Simulation summary

## rock salt CdTe (Fm-3m, cubic)
DFT (r2SCAN) results
volume: 28.3 Å³/atom
experiment: CdTe (F-43m): volume = 34.01 Å³/atom (diffraction)

## BaGeCO (P3m1, trigonal)
DFT (r2SCAN) results
volume: 20.7 Å³/atom

## Sr2HfSnSe6 (strontium hafnium tin selenide) (C2/m, monoclinic), at 1.5 GPa
PET-OMat-S (machine-learned potential) results
volume: 27.6 Å³/atom

## CdPbSeTe (R3m, rhombohedral), uniaxially strained by +1.6% along [0001]
DFT (LDA) results
volume: 26.9 Å³/atom

## VZr7N8 (vanadium zirconium nitride) (P-3m1, trigonal)
SevenNet-0 (machine-learned potential) results
volume: 12.3 Å³/atom

## Ba3SrTa2O9 (P-3m1), -1.5% biaxial strain in the (0001) plane
MACE-MPA-0 (machine-learned potential) results
volume: 15.9 Å³/atom
experiment: unstrained Ba3SrTa2O9 (P63/mmc): volume = 16.34 Å³/atom (diffraction)

## Sn2Ge3Te5 (C2/m, monoclinic)
DFT-PBEsol results
volume: 27.8 Å³/atom

## A15 Mo3Si (Pm-3n)
DFT (r2SCAN) results
volume: 14.6 Å³/atom
experiment: volume = 14.61 Å³/atom (diffraction)